formula, symmetry, system, experiment, method, remark, calculated band gap [eV]
MoSeTe, -, atomically thin sheet, -, GGA-PBEsol, -, 1.28
wurtzite AlN, P63mc, "+1.5% biaxial strain in the (0001) plane, other dimensions held", "unstrained AlN (2H, P63mc): band gap 6.2 eV (direct)", GLLB-SC, -, 6.01
Li6NBr3, Fm-3m, at 12 GPa, -, HSE06@PBE, -, 3.67
Hf2Li6O7, C2/c, -2.4% [100] uniaxial strain, -, GGA-PBE, -, 4.48
SnPb3Se4, P4/mmm, +1.6% [110] uniaxial strain, -, HSE06, -, 0.42
Hf2Ti4CN, P-3m1, -, -, LDA, -, 0.00
NbTaK2S6, P4/m, under an applied pressure of 6 GPa, -, AM05, -, 0.00
Li2TaNbO6, R3, at 8 GPa, -, GW (G₀W₀@PBE), -, 5.23
SnBaCSe, R3m, under an applied pressure of 2 GPa, -, HSE06, -, 0.00
HfZrTi2O8, Pmm2, -, -, HSE06, -, 3.59
AlGa3Y2N6, P3m1, -, -, PBE0, -, 2.94
FeSi-type RuSi, P213, +2% biaxial strain in the (001) plane, unstrained RuSi (P213): band gap 0.31 eV (activated resistivity), GGA-PBEsol, doubtful: the gap is so narrow that the bands may be crossed or inverted, 0.07
AlGaSc2O6, P-6m2, "-3.6% (0001) biaxial strain, out-of-plane dimension fixed", -, HSE06, -, 5.55
Cd2Sn2P2IBr, -, atomically thin sheet, -, LDA, -, 0.88
ordered ZnS0.875Se0.125, P3m1, +1% [0001] uniaxial strain, -, PBE0@PBE, -, 3.58
1:2 ordered perovskite barium magnesium niobate, -, -1.2% [0001] uniaxial strain, -, GGA-PBEsol, -, 2.78
AlGa2B3N6, R3, under an applied pressure of 6 GPa, -, HSE06@PBE, -, 2.57
ordered Ge0.9Si0.1, R3m, "+3% (10-10) biaxial strain, out-of-plane dimension fixed", -, GFN1-xTB (tight binding), -, 0.00
CuAu-ordered Al0.5In0.5As, -, "+1.6% uniaxial deformation along [110], cell otherwise fixed", -, GGA-PBE, -, 0.58
ordered Sn0.5Si0.5O2, Cmmm, -, -, PW91, -, 2.15
nickel(II) sulfide, Fm-3m, "+4.5% uniaxial deformation along [111], cell otherwise fixed", "unstrained NiS (hexagonal NiAs-type, low-temperature phase, P63/mmc): band gap 0.15 eV (single crystal, optical reflectivity)", GGA-PBE, -, 0.00
Y4PTe3, Pm-3m, -, -, r²SCAN, -, 0.00
ordered Ta0.25Nb0.75Se2, P3m1, -, -, PBE+D3(BJ), -, 0.00
V2Hf2CN3, C2/m, +1% isotropic strain within the (100) plane, -, GGA-PBEsol, -, 0.00